Computed values

According to PBE, TiNbRu2 [Pmma] (+1% biaxial strain in the (001) plane) has a lattice constant a of 4.467 Å, a lattice constant b of 3.110 Å, a lattice constant c of 8.883 Å, a density of 9.228 g/cm³, a mean distance to the nearest neighbour of 2.652 Å and a shortest distance from Ru to its first shell of neighbours of 2.618 Å.

According to PBEsol, MgZn4S4Se [R3m] has a lattice constant a of 3.866 Å, a lattice constant c of 47.55 Å, a density of 3.991 g/cm³ and a mean distance to the nearest neighbour of 2.344 Å.

According to PBE, tetragonal BaTiO3 [P4mm] (-2% uniaxial strain along [001]) has a lattice constant a of 4.014 Å, a lattice constant c of 4.143 Å, a density of 5.802 g/cm³, a mean distance to the nearest neighbour of 2.100 Å, a shortest distance from O to its first shell of neighbours of 1.827 Å and a longest distance from O to its first shell of neighbours of 2.014 Å. When unstrained BaTiO3 (perovskite, P4mm) is measured, a = 3.992 Å. When unstrained BaTiO3 (tetragonal, P4mm) is measured, the density is 6.02 g/cm³ (calculated from crystal structure).

At the PBEsol level, GeTiO4 [P-3m1, trigonal] shows a lattice constant a of 5.771 Å, a lattice constant c of 19.05 Å, a density of 2.230 g/cm³ and a mean distance to the nearest neighbour of 1.764 Å.

At the r²SCAN+D3(BJ) level, TaSn3Se8 [P2/m, monoclinic] ((010)-plane biaxial strain: -1%) shows a lattice constant a of 6.126 Å, a lattice constant b of 3.740 Å, a lattice constant c of 13.30 Å, a density of 6.372 g/cm³, a mean distance to the nearest neighbour of 2.647 Å and a shortest distance from Sn to its first shell of neighbours of 2.686 Å.

According to PBE, Nd4IrNi6Si6 [Im-3m, cubic] has a lattice constant a of 8.228 Å.

According to PBEsol, Ga2AlN3 [P3m1] (+0.8% uniaxial strain along [0001]) has a lattice constant a of 3.148 Å, a lattice constant c of 7.780 Å, a density of 5.185 g/cm³, a mean distance to the nearest neighbour of 1.922 Å, a shortest distance from Ga to its first shell of neighbours of 1.939 Å and a longest distance from Ga to its first shell of neighbours of 1.967 Å.

At the PBEsol level, Na2AlBC2 [P-6m2, hexagonal] shows a lattice constant a of 3.161 Å, a lattice constant c of 8.645 Å, a density of 2.393 g/cm³, a mean distance to the nearest neighbour of 2.128 Å, a shortest distance from C to its first shell of neighbours of 1.825 Å and a longest distance from C to its first shell of neighbours of 1.825 Å.

According to PBE, Fe2Pd7Cu19 [P4mm] has a lattice constant a of 3.727 Å and a lattice constant c of 26.03 Å.

At the PBEsol level, AgLi2CuS2 [P-6m2, hexagonal] (at 8 GPa) shows a lattice constant a of 4.011 Å, a lattice constant c of 5.892 Å, a density of 5.045 g/cm³, a mean distance to the nearest neighbour of 2.454 Å, a shortest distance from Ag to its first shell of neighbours of 2.316 Å and a longest distance from Ag to its first shell of neighbours of 2.316 Å.

At the PBE+U level, KCr2O4 [Pnma] shows a lattice constant a of 9.456 Å, a lattice constant b of 3.020 Å and a lattice constant c of 11.15 Å.

According to PBE, La6PdNi12Ag4 [Im-3m, cubic] has a lattice constant a of 9.389 Å.

According to r2SCAN, HfZr5Au2Ag [Fmm2] (+1.5% biaxial strain in the (001) plane) has a lattice constant a of 4.700 Å, a lattice constant b of 14.07 Å, a lattice constant c of 11.55 Å, a density of 9.882 g/cm³, a mean distance to the nearest neighbour of 2.957 Å and a shortest distance from Ag to its first shell of neighbours of 2.963 Å.

At the LDA level, Co3Au3Sn2 [R3m, rhombohedral] shows a lattice constant a of 4.095 Å, a lattice constant c of 26.86 Å, a density of 12.84 g/cm³, a mean distance to the nearest neighbour of 2.547 Å, a shortest distance from Sn to its first shell of neighbours of 2.568 Å and a longest distance from Sn to its first shell of neighbours of 3.023 Å.

At the r2SCAN level, ordered Hf0.25Ti0.75O2 [P2, monoclinic] ((001)-plane biaxial strain: +2%) shows a lattice constant a of 4.733 Å, a lattice constant b of 5.677 Å, a lattice constant c of 4.898 Å, a density of 5.679 g/cm³, a mean distance to the nearest neighbour of 1.905 Å and a shortest distance from O to its first shell of neighbours of 1.871 Å.

At the PBE level, Ga3PAs2 [P3m1, trigonal] shows a lattice constant a of 4.008 Å, a lattice constant c of 9.821 Å, a density of 4.740 g/cm³ and a mean distance to the nearest neighbour of 2.435 Å.

At the PBE+D3(BJ) level, ordered W0.25Mo0.75S2 [Pmm2, orthorhombic] shows a lattice constant a of 3.150 Å, a lattice constant b of 12.09 Å, a lattice constant c of 5.456 Å, a density of 5.822 g/cm³, a mean distance to the nearest neighbour of 2.400 Å and a shortest distance from Mo to its first shell of neighbours of 2.399 Å.

At the PBEsol level, CuAu-I-type PtMn (remark: doubtful: the run may have ended in a false, metastable or unconverged electronic or spin state) shows a lattice constant a of 2.742 Å, a lattice constant c of 3.696 Å, a density of 14.94 g/cm³, a mean distance to the nearest neighbour of 2.679 Å, a shortest distance from Mn to its first shell of neighbours of 2.679 Å and a longest distance from Mn to its first shell of neighbours of 2.742 Å. Measurements on PtMn (P4/mmm) find a = 2.827 Å (β1, primitive tetragonal, 50 at.% Pt, c/a = 1.298, X-ray diffraction).

At the PBEsol level, RhCo2 [P-3m1] (+2% biaxial strain in the (0001) plane) shows a lattice constant a of 2.621 Å, a lattice constant c of 12.06 Å, a density of 10.22 g/cm³, a mean distance to the nearest neighbour of 2.462 Å, a shortest distance from Co to its first shell of neighbours of 2.417 Å and a longest distance from Co to its first shell of neighbours of 2.621 Å.

According to PBE, Li2SrNb2O7 [I4/mmm] (+2% biaxial strain in the (001) plane) has a lattice constant a of 4.059 Å, a lattice constant c of 17.89 Å, a density of 4.500 g/cm³, a mean distance to the nearest neighbour of 2.057 Å, a shortest distance from Nb to its first shell of neighbours of 1.869 Å and a longest distance from Nb to its first shell of neighbours of 2.076 Å. In the lab, unstrained Li2SrNb2O7 (I4/mmm) shows a = 3.958, c = 18.011 Å (diffraction).

According to PBE, CuRhO2 [R-3m, rhombohedral] (at 6 GPa) has a lattice constant a of 2.865 Å, a density of 7.692 g/cm³, a mean distance to the nearest neighbour of 1.925 Å and a mean distance from the Rh site to its 2 nearest neighbours of 1.903 Å. In experiments on CuRhO2 (R-3m) at ambient pressure, a = 3.08, c = 17.09 Å.

At the r2SCAN level, MgZn5O6 [P3m1, trigonal] shows a lattice constant a of 3.247 Å, a lattice constant c of 15.59 Å, a density of 5.217 g/cm³, a mean distance to the nearest neighbour of 1.972 Å, a shortest distance from O to its first shell of neighbours of 1.960 Å and a longest distance from O to its first shell of neighbours of 1.990 Å.

According to PBE, B2 CoGa [Pm-3m, cubic] has a lattice constant a of 2.883 Å, a density of 8.918 g/cm³ and a mean distance to the nearest neighbour of 2.497 Å. When CoGa (Pm-3m) is measured, a = 2.87 Å (CsCl (B2) type).

At the PBE level, cubic K2ReBr6 [Fm-3m, cubic] (remark: not the ground state) shows a lattice constant a of 10.65 Å, a density of 4.093 g/cm³, a mean distance to the nearest neighbour of 2.806 Å, a shortest distance from K to its first shell of neighbours of 3.767 Å and a longest distance from K to its first shell of neighbours of 3.767 Å. Experiment gives it a = 10.385 Å (K2PtCl6 type) and a density of 4.4 g/cm³ (J1_1 type, X-ray density).